Calculated properties

Cu3AsSe2S2 (Cmm2, #35)
functional: MS2
near-Fermi-level density of states (DOS, window half-width ≈ 0.2 eV): 0.212 states/eV per atom

CoNi2 (P-3m1, #164), +4.5% shear strain between [1-100] and [0001]
functional: PBEsol
near-Fermi-level density of states (DOS, window half-width ≈ 0.2 eV): 1.189 states/eV per atom
Fermi velocity averaged over the Fermi surface: 3.066 10⁵ m/s
spin polarisation in the vicinity of the Fermi level: -73.66 %
maximum spin magnetic moment on a single atom: 1.665 Bohr magnetons
total energy per atom referenced to zero strain: 6.025 meV per atom
shearing stress (τ): 4.054 GPa

Pr2O3 (P-3m1, #164), +3% uniaxial strain along [1-100], other dimensions held
functional: PBEsol
near-Fermi-level density of states (DOS, window half-width ≈ 0.2 eV): 2.211 states/eV per atom
spin polarisation in the vicinity of the Fermi level: 100 %
maximum spin magnetic moment on a single atom: 1.867 Bohr magnetons
total energy per atom referenced to zero strain: 8.056 meV per atom
axial stress under uniaxial loading (tensile positive): 6.262 GPa

PtNiTe2 (R3m, #160), +1% biaxial strain in the (0001) plane, other dimensions held
functional: LDA
near-Fermi-level density of states (DOS, window half-width ≈ 0.2 eV): 0.511 states/eV per atom
Fermi velocity averaged over the Fermi surface: 6.823 10⁵ m/s
total energy per atom referenced to zero strain: 2.742 meV per atom
average in-plane stress (tensile positive): 2.164 GPa

W6Ag (Fmmm, #69), +0.8% biaxial strain in the (100) plane
functional: PBEsol
near-Fermi-level density of states (DOS, window half-width ≈ 0.2 eV): 0.527 states/eV per atom
average in-plane stress (tensile positive): 3.307 GPa

MnFe2Ni3 (P2/m, #10), +1% biaxial strain in the (001) plane
functional: PBE
near-Fermi-level density of states (DOS, window half-width ≈ 0.2 eV): 0.707 states/eV per atom
spin polarisation in the vicinity of the Fermi level: -35.94 %
maximum spin magnetic moment on a single atom: 3.302 Bohr magnetons
total energy per atom referenced to zero strain: 2.404 meV per atom
average in-plane stress (tensile positive): 3.360 GPa

SnWS2Te2 (P3m1, #156)
functional: r2SCAN+rVV10
near-Fermi-level density of states (DOS, window half-width ≈ 0.2 eV): 0.525 states/eV per atom

YNi2B2C (I4/mmm, #139), -1% uniaxial strain along [001]
functional: PBE
near-Fermi-level density of states (DOS, window half-width ≈ 0.2 eV): 0.461 states/eV per atom
total energy per atom referenced to zero strain: 0.572 meV per atom
axial stress under uniaxial loading (tensile positive): -1.778 GPa

SrCu2Ga (R-3m, #166), +1% uniaxial strain along [0001]
functional: r2SCAN+rVV10
near-Fermi-level density of states (DOS, window half-width ≈ 0.2 eV): 0.447 states/eV per atom
Fermi velocity averaged over the Fermi surface: 6.625 10⁵ m/s

V6AuSi (Pm-3, #200)
functional: PBE
near-Fermi-level density of states (DOS, window half-width ≈ 0.2 eV): 1.535 states/eV per atom
spin polarisation in the vicinity of the Fermi level: -1.24 %
maximum spin magnetic moment on a single atom: 0.276 Bohr magnetons

Zr2TiPtSi4 (Pm, #6), +2% biaxial strain in the (001) plane, other dimensions held
functional: PBE
near-Fermi-level density of states (DOS, window half-width ≈ 0.2 eV): 0.536 states/eV per atom
total energy per atom referenced to zero strain: 11.84 meV per atom
average in-plane stress (tensile positive): 5.426 GPa

Fe2Pd (I4/mmm)
functional: BLYP
near-Fermi-level density of states (DOS, window half-width ≈ 0.2 eV): 0.801 states/eV per atom
Fermi velocity averaged over the Fermi surface: 3.546 10⁵ m/s
spin polarisation in the vicinity of the Fermi level: -61.93 %
maximum spin magnetic moment on a single atom: 2.762 Bohr magnetons

TaVH (Cm, #8), +1% biaxial strain in the (001) plane
functional: PBEsol
near-Fermi-level density of states (DOS, window half-width ≈ 0.2 eV): 0.607 states/eV per atom
Fermi velocity averaged over the Fermi surface: 4.575 10⁵ m/s
total energy per atom referenced to zero strain: 0.981 meV per atom
average in-plane stress (tensile positive): 1.704 GPa

ZrW2MoN4 (P2/m, #10), +1.6% uniaxial strain along [100]
functional: PBE
remark: doubtful: the k-mesh, or the interpolation on it, may be too coarse
near-Fermi-level density of states (DOS, window half-width ≈ 0.2 eV): 0.422 states/eV per atom

MoPbS4 (Cmmm, #65)
functional: AM05
near-Fermi-level density of states (DOS, window half-width ≈ 0.2 eV): 0.523 states/eV per atom

PbRu2SnO6 (R3)
functional: PBE
remark: doubtful: it relaxed to a cell whose proportions differ from the given one's by over 8%
near-Fermi-level density of states (DOS, window half-width ≈ 0.2 eV): 0.774 states/eV per atom

ordered AlAs0.25Sb0.75 (Cmmm, #65)
functional: PBEsol
near-Fermi-level density of states (DOS, window half-width ≈ 0.2 eV): 0.453 states/eV per atom

NbCu (R-3m)
functional: PBE
near-Fermi-level density of states (DOS, window half-width ≈ 0.2 eV): 0.896 states/eV per atom
Fermi velocity averaged over the Fermi surface: 5.222 10⁵ m/s

bcc Fe (Im-3m)
functional: PBEsol
near-Fermi-level density of states (DOS, window half-width ≈ 0.2 eV): 0.948 states/eV per atom
Fermi velocity averaged over the Fermi surface: 4.142 10⁵ m/s
spin polarisation in the vicinity of the Fermi level: 45.18 %
maximum spin magnetic moment on a single atom: 2.101 Bohr magnetons
experimental value: ordered moment = 2.2 μB (for Fe, neutron scattering)

Sr2RuSnO6 (I4/m, #87), at 2.5 GPa
functional: vdW-DF
near-Fermi-level density of states (DOS, window half-width ≈ 0.2 eV): 0.495 states/eV per atom
spin polarisation in the vicinity of the Fermi level: -99.86 %
maximum spin magnetic moment on a single atom: 1.341 Bohr magnetons

TaPtSe4 (P2/m, #10)
functional: LDA
near-Fermi-level density of states (DOS, window half-width ≈ 0.2 eV): 0.553 states/eV per atom

Mg2Sn (Fm-3m, #225), on the lattice of Mg2Pb
functional: vdW-DF-cx
near-Fermi-level density of states (DOS, window half-width ≈ 0.2 eV): 0.071 states/eV per atom

β-brass (CuZn) (Pm-3m)
functional: LDA
near-Fermi-level density of states (DOS, window half-width ≈ 0.2 eV): 0.237 states/eV per atom
Fermi velocity averaged over the Fermi surface: 13.12 10⁵ m/s

Zr3STe5 (P3m1, #156)
functional: r2SCAN+D3(BJ)
near-Fermi-level density of states (DOS, window half-width ≈ 0.2 eV): 0.172 states/eV per atom

Mg3In (Pm-3m, #221), on the lattice of Ag3In
functional: LDA
near-Fermi-level density of states (DOS, window half-width ≈ 0.2 eV): 0.350 states/eV per atom
Fermi velocity averaged over the Fermi surface: 10.03 10⁵ m/s

FeRhPtAl (Pmmm, #47)
functional: PBEsol
near-Fermi-level density of states (DOS, window half-width ≈ 0.2 eV): 0.821 states/eV per atom
Fermi velocity averaged over the Fermi surface: 2.834 10⁵ m/s
spin polarisation in the vicinity of the Fermi level: -69.62 %
maximum spin magnetic moment on a single atom: 2.989 Bohr magnetons

orthorhombic NiGe (Pnma), +3% biaxial strain in the (001) plane, other dimensions held
functional: PBEsol
near-Fermi-level density of states (DOS, window half-width ≈ 0.2 eV): 0.310 states/eV per atom
total energy per atom referenced to zero strain: 24.57 meV per atom
average in-plane stress (tensile positive): 9.429 GPa

HfMoCN (P3m1, #156)
functional: vdW-DF2
near-Fermi-level density of states (DOS, window half-width ≈ 0.2 eV): 0.341 states/eV per atom
Fermi velocity averaged over the Fermi surface: 3.962 10⁵ m/s

ordered Sn0.5Ge0.25Si0.25 (Pmm2, #25)
functional: PBE+SOC
remark: doubtful
near-Fermi-level density of states (DOS, window half-width ≈ 0.2 eV): 0.063 states/eV per atom

IrNiSi2 (Pmm2), -1% biaxial strain in the (001) plane
functional: PBEsol
near-Fermi-level density of states (DOS, window half-width ≈ 0.2 eV): 0.280 states/eV per atom
Fermi velocity averaged over the Fermi surface: 5.473 10⁵ m/s
total energy per atom referenced to zero strain: 2.724 meV per atom
average in-plane stress (tensile positive): -3.634 GPa

Heusler FeCo2In (Fm-3m), +3% biaxial strain in the (001) plane, other dimensions held
functional: PBE
remark: doubtful
near-Fermi-level density of states (DOS, window half-width ≈ 0.2 eV): 0.515 states/eV per atom
spin polarisation in the vicinity of the Fermi level: -17.96 %

AuSn3 (I4/mmm, #139)
functional: LDA
near-Fermi-level density of states (DOS, window half-width ≈ 0.2 eV): 0.458 states/eV per atom